{"compound": "TiBiFe₂O₆", "space_group": "R3", "method": "SCAN", "net magnetic moment [μB/atom]": 0.00}
{"compound": "Cr7PbO12", "space_group": "R-3", "method": "DFT-r2SCAN", "net magnetic moment [μB/atom]": 1.00}
{"compound": "PbCrO₃", "space_group": "Pm3̄m", "method": "optB88-vdW", "remark": "not the ground state", "net magnetic moment [μB/atom]": 0.40}
{"compound": "CdMnV₂O₆", "space_group": "Pc", "method": "PBE+U", "net magnetic moment [μB/atom]": 0.00}
{"compound": "Ti₅VO₁₀", "space_group": "Amm2", "method": "DFT-PBE", "net magnetic moment [μB/atom]": 0.31}
{"compound": "V₃C₂F", "space_group": "P4̄m2", "system": "using the Ti₃C₂F cell parameters", "method": "DFT-PBE", "net magnetic moment [μB/atom]": 0.33}
{"compound": "MnCo₃", "space_group": "C2/m", "method": "DFT (LDA)", "remark": "doubtful: the run may have ended in a false, metastable or unconverged electronic or spin state", "net magnetic moment [μB/atom]": 0.00, "observed": "Co0.75Mn0.25 (alloy, Fm-3m): saturation moment per atom 0.5 μB (magnetisation)"}
{"compound": "Bh CoPt", "system": "pressure: 4 GPa", "method": "WC", "net magnetic moment [μB/atom]": 1.09, "observed": "CoPt (CuAu type, P4/mmm) at ambient pressure: saturation moment per atom 1 μB (0 K, ordered state)"}